DFT results

YSc$_{2}$InN$_{4}$ [I$\bar{4}$m2] by GGA-PBEsol -> atomic volume 12.3 A^3/atom
Ba2ZrSnO6 [P4/mmm], P4/mmm order with 67% unlike pairs by BLYP -> calculated VBM–CBM gap 2.13 eV [measured: BaZr0.5Sn0.5O3 (alloy, Pm-3m): band gap 4.2 eV (UV-vis diffuse reflectance at room temperature)]
Co$_{3}$Fe [Pm$\bar{3}$m] by DFT-LDA -> density of states N(E) averaged over approximately E$_{F}$ ± 0.2 eV 1.597 states/eV per atom, ⟨v$_{F}$⟩ 2.381 10⁵ m/s, spin polarization near the Fermi level -13.31 %, maximum spin magnetic moment on a single atom 2.237 μB
Sr3AsSb [Pm-3m] by vdW-DF-C09 -> calculated E$_{g}$^dir 0.176 eV